{"compound": "tetragonal SnSb", "space_group": "I4̄m2", "method": "PBEsol", "cell length a [Å]": 5.945, "c-axis lattice parameter [Å]": 3.133, "density ρ [g/cm³]": 7.213, "average distance from each atom to its closest neighbor [Å]": 3.074, "minimum atomic pair distance r_min [Å]": 3.074, "observed": "SnSb (phase not stated): density 6.94 g/cm³"}
{"compound": "monoclinic ordered ZnS₀.₅Se₀.₅", "space_group": "Cm", "method": "PBE", "cell length a [Å]": 6.844, "b [Å]": 3.954, "c-axis lattice parameter [Å]": 6.851, "density ρ [g/cm³]": 4.592, "average distance from each atom to its closest neighbor [Å]": 2.389, "mean nearest-neighbour (NN) distance of zinc for a coordination number of 4 [Å]": 2.422}
{"compound": "monoclinic Ga₄Al₃N₄P₃", "space_group": "Cm", "method": "PBEsol", "cell length a [Å]": 11.35, "b [Å]": 3.446, "c-axis lattice parameter [Å]": 10.31, "conventional-cell β [deg]": 94.99}
{"compound": "rhombohedral YScIn₂N₄", "space_group": "R3m", "method": "PBEsol", "cell length a [Å]": 3.313, "c-axis lattice parameter [Å]": 31.92}
{"compound": "cubic ordered CaTe₀.₇₅Se₀.₂₅", "space_group": "Pm3̄m", "system": "substitutional Sb impurity at the Se site, 1 out of 4", "method": "PBEsol", "cell length a [Å]": 6.229, "average distance from the impurity site to the 6 nearest atoms [Å]": 3.222, "per-atom volume change ΔV/V_0 [%]": 1.110}
{"compound": "Al6Sb5As", "space_group": "Pm", "system": "Te substituting for Sb (site 2 of 5), 1 in 10", "method": "PBEsol", "cell length a [Å]": 7.486, "b [Å]": 4.320, "c-axis lattice parameter [Å]": 10.49, "average distance from the impurity site to the 4 nearest atoms [Å]": 2.744, "per-atom volume change ΔV/V_0 [%]": 0.237}
{"compound": "orthorhombic CaSn", "space_group": "Cmcm", "method": "LDA", "cell length a [Å]": 4.667, "b [Å]": 11.28, "c-axis lattice parameter [Å]": 4.274, "density ρ [g/cm³]": 4.686, "average distance from each atom to its closest neighbor [Å]": 3.019, "minimum atomic pair distance r_min [Å]": 2.875, "observed": "a = 4.81, b = 11.54, c = 4.35 Å (base-centered orthorhombic Cmcm, single crystal, single-crystal X-ray diffraction, on the paper's own axes)"}
{"compound": "trigonal ordered TiS₀.₅Se₀.₇₅Te₀.₇₅", "space_group": "P3m1", "system": "substitutional Br impurity at the Te site (site 3 of 3), 1 out of 9", "method": "PBE+D3(BJ)", "cell length a [Å]": 3.479, "c-axis lattice parameter [Å]": 25.40, "average distance from the impurity site to the 3 nearest atoms [Å]": 2.641, "per-atom volume change ΔV/V_0 [%]": -0.545}